Calculated properties

Experimentally, CsAu (Pm-3m) at ambient pressure has a volume of 38.60 Å³/atom (293 K, diffraction). B2 CsAu (at 1 gigapascals) was studied in PET-OMAD-S (machine-learned potential), where its mean atomic volume equals 34.0 Å³ per atom.

Within DFT (LDA), SrO₂ (space group I4/mmm, No. 139) is found to have a directionally averaged hole effective mass (harmonic mean) of 2.301 m_e.

Within PBE0, HfTiO4 (space group P-4m2) is found to have a computed smallest direct gap of 4.668 eV.

MoSeTe (space group R3m, No. 160) (biaxially strained by +2% in the (0001) plane) was studied in PBE+D3(BJ), where its unit-cell parameter a equals 3.458 Å, its lattice parameter c equals 19.41 Å, its ρ equals 7.500 g/cm^3, its average nearest-neighbor distance equals 2.607 Å, its minimum first-shell distance around Te equals 2.715 Å and its maximum first-shell bond length around tellurium equals 2.715 Å.